DFT results

| Compound | Space group | System | Theory | Remark | Result | expt. |
|---|---|---|---|---|---|---|
| Hf₂CBi | P6₃/mmc, #194 | - | r²SCAN | - | ΔEf -0.66 eV per atom | - |
| lithium indate | I4₁/amd, #141 | - | an optimally tuned hybrid with spin-orbit coupling | - | theoretical band gap 4.36 eV | optical gap = 4.0 eV (from a Tauc plot, at an unstated temperature, by diffuse reflectance, on a powder) |
| CsLa₂AgS₄ | Cmcm, #63 | - | r2SCAN+rVV10 | - | volumetric mass density 4.78 g/cm^3; energy relative to the most stable decomposition products -6 meV/atom; E_coh per atom 5.02 eV per atom | - |
| NaCr₂Te₄ | P2/m, #10 | - | r²SCAN | the magnetic order is undecided | site magnetic moment (max.) 3.10 Bohr magnetons; magnetisation μ0M 0.32 T; spin polarization ratio at the Fermi energy (absolute value) 42 %; min(E_non-FM) − EFM 1 meV per magnetic atom | - |
| Ac₂GeO₅ | Pnma, #62 | - | r²SCAN | - | ΔEf -3.02 eV per atom | - |
| cadmium dolomite (MgCd(CO₃)₂) | - | - | the Bethe-Salpeter equation for an X-ray absorption spectrum (on r2SCAN's bands) | - | σ_abs at the first C K-edge XAS peak (BSE) 8.90 Mb | - |
| BaCaTi2O6 | Amm2 | - | r²SCAN | - | V/N 12.7 A^3/atom | - |
| MgHgSnSiP₄ | I4̄, #82 | - | r2SCANh, of the electrons alone, at long wavelengths | - | birefringence Δn 0.065; refractive index 3.070 | - |
| Ba₂LaRh | P4/nmm, #129 | (0 0 1) face | r2SCAN+rVV10 | - | surface energy 0.37 J/m² | - |
| SmInS₃ | Pmc2₁, #26 | - | HSE | - | BTE-calculated κ_latt in the direction of easiest heat flow at room temperature (DFT-HSE06) 3.92 W m⁻¹ K⁻¹ | - |
| BeGeP2 | I-42d | - | HSE | - | magnetic moment per atom 0.00 Bohr magnetons per atom | - |
| La₃Pd₄ | R3̄, #148 | - | r2SCAN with the coupling to phonons | - | Sommerfeld coefficient γ (r2SCAN, SOC-corrected where applicable) 15.03 mJ/(mol K²) | - |